Simulation summary

OsSb2 in Pnnm by HSE06 hybrid DFT → computed band gap 0.83 eV [measured: band gap = 0.2 eV]
GeSi₂S₆ in C2/c by r2SCANh → computed band gap 2.72 eV
CoTi₂S₄ in C2/m by r2SCAN meta-GGA → computed band gap 0.00 eV
Sr3Sn2O7 in Cmcm by G0W0 with spin-orbit coupling → computed band gap 4.81 eV
Sr3SiO in Pnma by r2SCAN+rVV10 → computed band gap 0.48 eV [measured: band gap = 0.84 eV (powder, diffuse reflectance)]
Mg₈Cd₄Zn₃SnS₁₆ in I4̄m2 by evGW0 → computed band gap 2.28 eV
L12 MnNi₃ by r2SCAN+rVV10 → computed band gap 0.00 eV [measured: band gap = 0 eV (ordered fcc, metallic, no gap)]
Mg₃CdTe₄ in P4̄m2 by DD-r2SCANH with spin-orbit coupling → computed band gap 3.14 eV [measured: Mg3CdTe4 (alloy, F-43m): band gap = 2.8 eV (film)]
CuGaSnSe₄ in I4̄ by r2SCAN meta-GGA → computed band gap 0.79 eV [measured: CuGaSnSe4 (tetragonal): band gap = 1.42 eV]
Ba₃CaPb₂O₈ in Pm by DD-r2SCANH with spin-orbit coupling → computed band gap 3.38 eV
chalcopyrite MgSiSb₂ by DD-r2SCANH with spin-orbit coupling → computed band gap 1.40 eV
Ag16InGa8Al7Te32 in I-4 by HSE06 hybrid DFT → computed band gap 1.56 eV
Sc₃InO in Pm3̄m by HSE06 hybrid DFT → computed band gap 0.00 eV
ZrSnTe₄ in Cmc2₁ by HSE06 hybrid DFT → computed band gap 0.53 eV
Sr₄Ca₁₁CuO₁₆ in I4/mmm by r2SCAN0 → computed band gap 4.56 eV
TmIn₃Al₈P₁₂ in P1 by DD-RSH-CAM (remark: 4f levels left out) → computed band gap 2.50 eV
Cd₂₄ZnBe₇Se₃₂ in P4̄3m by HSE06 hybrid DFT → computed band gap 2.06 eV
Ga₂TeS in P6̄m2 by HSE06 hybrid DFT → computed band gap 0.67 eV
CsGdMgTe3 in Cmcm by HSE06 hybrid DFT → computed band gap 2.47 eV
scheelite-type PbWO4 in I41/a by HSE06 hybrid DFT → computed band gap 4.31 eV [measured: optical gap = 4.3 eV (exciton peak from polarized reflectivity)]
BeGeP₂ in I4̄2d by HSE06 hybrid DFT → computed band gap 1.60 eV
monoclinic double perovskite strontium yttrium niobate by HSE06 hybrid DFT → computed band gap 4.94 eV [measured: band gap = 3.9 eV (powder, diffuse reflectance)]
LaYTe₃ in Fddd by HSE06 hybrid DFT → computed band gap 1.32 eV
M'-thulium tantalate by r2SCAN meta-GGA (remark: 4f levels left out) → computed band gap 4.60 eV